{"formula": "Al2CuLa", "sg": "F-43m", "xc": "LAK", "calculated band gap [eV]": 0.0}
{"formula": "Cu2GaO4Sc", "sg": "P-3m1", "case": "at 4 gigapascals", "xc": "DFT-HSE06", "calculated band gap [eV]": 2.6}
{"formula": "VMoSi2C4", "sg": "P3m1", "case": "at 4 GPa", "xc": "TASK", "calculated band gap [eV]": 0.0}
{"formula": "MoO8V2", "sg": "Cmm2", "case": "-2% [001] uniaxial strain", "xc": "DFT-HSE06", "remark": "doubtful: it relaxed to a cell whose proportions differ from the given one's by over 8%", "calculated band gap [eV]": 2.6}
{"formula": "Ag2GaO4", "sg": "I41/a", "xc": "DFT-HSE06", "calculated band gap [eV]": 0.0}
{"formula": "AgAl2Cu", "sg": "I-4m2", "case": "keeping the AgCuZn2 lattice", "xc": "DFT-HSE06", "calculated band gap [eV]": 0.0}
{"formula": "cubic perovskite BaO3Ti", "xc": "DFT-HSE06", "calculated band gap [eV]": 3.2, "observed": "band gap 3.41 eV (thermal gap from high-temperature equilibrium conductivity (above 600 C), conductivity minimum vs PO2)"}
{"formula": "PtTe", "sg": "R-3m", "xc": "DFT-HSE06", "calculated band gap [eV]": 0.0, "observed": "band gap 0 eV (a metal, no gap)"}
{"formula": "C3MoNbTa", "sg": "P4mm", "xc": "r2SCAN+rVV10", "calculated band gap [eV]": 0.0}
{"formula": "Ca6S5Se", "sg": "C2/m", "case": "-3% strain along [100], no Poisson relaxation", "xc": "LDA (VWN)", "calculated band gap [eV]": 1.9}
{"formula": "Ag3AlGa2O6", "sg": "C2/m", "case": "+1% [001] uniaxial strain", "xc": "MS1", "calculated band gap [eV]": 1.0}
{"formula": "CaSe2SnSr2Te2", "sg": "P2/m", "xc": "DFT-HSE06", "calculated band gap [eV]": 2.3}
{"formula": "Al3As3Ga2Sb2", "sg": "Cm", "case": "+1% biaxial strain parallel to (001)", "xc": "DFT-HSE06", "calculated band gap [eV]": 1.5}
{"formula": "AuIn2Pt5", "sg": "I4/mmm", "xc": "optB88-vdW", "calculated band gap [eV]": 0.0}
{"formula": "AuBGeO4", "sg": "I-4", "case": "on the lattice of AgBGeO4", "xc": "DFT-r2SCAN", "calculated band gap [eV]": 0.7}
{"formula": "Ag2BGaO4", "sg": "I-4", "case": "+1.5% (001) biaxial strain, out-of-plane dimension fixed", "xc": "mBJ", "calculated band gap [eV]": 2.0}